Computed values

We ran r2SCAN+rVV10 on In1 Sb1 Te4 (C2/m) and found that its elongation of the equilibrium shape is 1.04, its flatness of the equilibrium shape is 1.469, its share of the equilibrium shape on its main form of face is 27 %, its mean surface energy of the equilibrium shape is 0.26 J/m², its formation energy of a 5 nm particle is -0.077 eV per atom and its sphericity of the equilibrium shape is 0.90.
We ran DFT (PBEsol) on C3 Ga2 V5(01-18) (R-3m) and found that its surface energy is 2.47 J/m2.
When Cs2ZrO3 (Cmcm) is calculated with QSGW with the vertex, the band gap by QSGW with the vertex is 7.26 eV and the least direct gap by QSGW with the vertex is 7.28 eV.
When Cd1 Mg2 Se5 Zn2 (Imm2) is calculated with DD-RSH-CAM with spin-orbit coupling, the calculated excess of the least direct gap over the band gap by DD-RSH-CAM is 0.00 eV.
We ran hybrid DFT (HSE06) on Bi2 O11 Zr4 (C2/c) and found that its calculated band gap is 4.35 eV.
When the (311) surface of rock-salt InAs (Fm-3m) is calculated with r2SCAN+rVV10, the surface energy is 0.68 J/m2. When InAs (F-43m) is measured, the surface energy is 0.43 J/m² (single crystal, (110) face, indentation).
We ran r2SCAN+rVV10 on hexagonal close-packed elemental magnesium(10-11) and found that its work function is 3.86 eV. In the lab, Mg (P63/mmc) shows a work function of 3.66 eV.
When Ag1 Cu7 (P4/mmm) is calculated with DFT (r2SCAN), the volume is 12.2 Å³/atom.
When Pr3 Pt3 Sb4 (I-43d) is calculated with DFT (r2SCAN), the density is 9.96 g/cm³, the energy above competing phases is 38 meV/atom and the states at Fermi level is 0.70 per eV per atom.
We ran r2SCAN+rVV10 on Na1 Pd2 Te3 (P-3m1) and found that its elongation of the equilibrium shape is 1, its flatness of the equilibrium shape is 2.78, its share of the equilibrium shape on its main form of face is 54 %, its mean surface energy of the equilibrium shape is 0.462 J/m², its formation energy of a 5 nm particle is -0.396 eV per atom and its sphericity of the equilibrium shape is 0.79.
When Ba1 O4 Sr1(100) (C2/m) (slab: large) is calculated with the study of adsorption in HSE06+D4 (starting from r2SCAN's structures), the adsorption energy of F by HSE06+D4 is 0.711 eV.
When the (10-10) surface of Zr5CuBi3 (P63/mcm) is calculated with RPBE, the adsorption energy of H by RPBE is -0.91 eV, the adsorption energy of OH by RPBE is -1.805 eV and the adsorption energy of H less that of OH by RPBE is 0.89 eV.
When Hf1 O8 Ti3 (P2/c) is calculated with hybrid DFT (HSE06), the net magnetic moment is 0.00 μB/atom.
When gadolinium zirconate pyrochlore(110) is calculated with DFT (r2SCAN), the surface energy is 1.35 J/m2.
We ran the study of adsorption in HSE06+D4 (starting from r2SCAN's structures) on Nd1 Ni2 Sb2(100) (P4/nmm) and found that its adsorption energy of H by HSE06+D4 is -0.86 eV, its adsorption energy of Cl by HSE06+D4 is -2.52 eV and its adsorption energy of H less that of Cl by HSE06+D4 is 1.66 eV.
We ran r2SCAN+rVV10 on La4CuO7 (C2/m) and found that its formation energy is -3.27 eV/atom.
When Zr6Zn23Si (Fm-3m) is calculated with DFT (r2SCAN), the energy of the cheapest swap of two unlike atoms is 1.69 eV.
When Co4 Fe1 Ga1 (C2/m) is calculated with DFT (r2SCAN), the shear modulus is 86 GPa and the Young's modulus is 223 GPa.
When zirconium diphosphide (ZrP2) (Pnma) is calculated with DFT (r2SCAN), the volume is 16.9 Å³/atom. In the lab, ZrP2 (Pnma) shows a volume of 16.69 Å³/atom (diffraction).
When Ga1 In1 O7 Zn4 (P63/mmc) is calculated with DFT (r2SCAN), the bulk modulus is 164 GPa.
When the point defect Fe_Al in Al3 Ga1 P4 (P-43m) is calculated with the study of a defect (r2SCAN, against HSE06's band edges), the defect's formation energy in mid-gap, under the growth that favours it is 1.58 eV.
We ran DFT (r2SCAN) on Ge1 Ni2 Sr1 (P63/mmc) and found that its surface energy of the lowest termination of the easiest face is 0.63 J/m² and its work function of the lowest termination of the easiest face is 3.22 eV.
We ran DFT (r2SCAN) on Hf1 Mn1 (Fd-3m) and found that its shear modulus is 75 GPa and its Young's modulus is 180 GPa.
When Al4 Lu2 Rh1 Si2 (I4/mmm) (species: O2) is calculated with DFT (r2SCAN), the energy given off on taking up O2 is 10.83 eV per molecule and the mass that the first step takes up as O2 is 12.2 %.